DFT results

YFe3 (R-3m) | r2SCANh | formation energy from the elements: 0.05 eV atom⁻¹
CdI2-type VCl2 (P-3m1) | BEEF-vdW | formation energy from the elements: -1.38 eV atom⁻¹ [experimental value: formation enthalpy = -108 kcal/mol (298 K)]
tetragonal zircon BiVO4 (I4_1/amd) | LDA | formation energy from the elements: -2.23 eV atom⁻¹
NaOsO3 (Pnma) | vdW-DF2 | formation energy from the elements: -1.59 eV atom⁻¹
Co3Al2Si3O12 (Ia-3d) | r2SCAN0 | formation energy from the elements: -2.81 eV atom⁻¹
α-WCl6 | SCAN | formation energy from the elements: -1.03 eV atom⁻¹ [experimental value: formation enthalpy = -602.5 kJ/mol (298 K)]
CaBi2 (Cmcm) | BLYP | formation energy from the elements: -0.50 eV atom⁻¹
BaFeF4 (Cmc2_1) | r2SCAN+D4 | formation energy from the elements: -3.31 eV atom⁻¹
C15 ZrV2 (Fd-3m) | PBE | formation energy from the elements: 0.04 eV atom⁻¹
Tl2Hg3Se4 (C2/c) | HSE06 | formation energy from the elements: -0.36 eV atom⁻¹
rock-salt KH | BLYP | formation energy from the elements: -0.27 eV atom⁻¹ [experimental value: formation enthalpy = -13.6 kcal/mol (298 K)]
Cs2HfF6 (P-3m1) | B3LYP | formation energy from the elements: -3.71 eV atom⁻¹
TaNi3 (P2_1/m) | r2SCAN | formation energy from the elements: -0.34 eV atom⁻¹
KB6 (Pm-3m) | RPBE | formation energy from the elements: -0.03 eV atom⁻¹
Bi3(TeO6)(BO3) (P6_3) | HSE06+D3 | formation energy from the elements: -1.47 eV atom⁻¹
hexagonal P4O10 | r2SCANh | formation energy from the elements: -2.10 eV atom⁻¹ [experimental value: formation enthalpy = -3010 kJ/mol (hexagonal, 298 K)]
Eu2ZnGe2OS6 (P-42_1m) | PBEsol | formation energy from the elements: -1.26 eV atom⁻¹
CdCl2-type NiCl2 (R-3m) | r2SCAN0 | formation energy from the elements: -1.56 eV atom⁻¹ [experimental value: formation enthalpy = -305 kJ/mol (trigonal, 298 K)]
D03 Fe3Ga (Fm-3m) | rVV10 | formation energy from the elements: -0.05 eV atom⁻¹
Sr3Cu2Sc2O5S2 (I4/mmm) | BEEF-vdW | formation energy from the elements: -2.46 eV atom⁻¹
Fe2SiO4 olivine | BEEF-vdW | formation energy from the elements: -1.72 eV atom⁻¹ [experimental value: formation enthalpy = -1479.9 kJ/mol (fayalite, 298 K)]
CoGa3 (P42/mnm) | BEEF-vdW | formation energy from the elements: -0.20 eV atom⁻¹ [experimental value: formation enthalpy = -118 kJ/mol (give or take 0.023, by high-temperature direct synthesis calorimetry)]
Na3WO4Cl (P4/nmm) | HSE06 | formation energy from the elements: -2.12 eV atom⁻¹
ThOTe (P4/nmm) | r2SCAN (remark: it relaxed far from the starting structure) | formation energy from the elements: -2.90 eV atom⁻¹
HfAu (P4/nmm) | MS2 | formation energy from the elements: -0.57 eV atom⁻¹
Ba2TbNbO6 (I4/m) | HSE06 | formation energy from the elements: -3.19 eV atom⁻¹
vulcanite CuTe (Pmmn) | revTPSS | formation energy from the elements: -0.04 eV atom⁻¹ [experimental value: formation enthalpy = -0.1202 eV/atom (powder, 298 K, high-speed emf)]
CsCl-type CsAu (Pm-3m) | vdW-DF3-opt2 | formation energy from the elements: -0.36 eV atom⁻¹
CsAg5Te3 (P4_2/mnm) | AM05 | formation energy from the elements: -0.27 eV atom⁻¹
scheelite-type ZrGeO4 | revPBE+D3 | formation energy from the elements: -2.51 eV atom⁻¹
CsErZnSe3 (Cmcm) | BEEF-vdW | formation energy from the elements: -1.44 eV atom⁻¹
sylvanite (AgAuTe4) | revPBE+D3 | formation energy from the elements: -0.04 eV atom⁻¹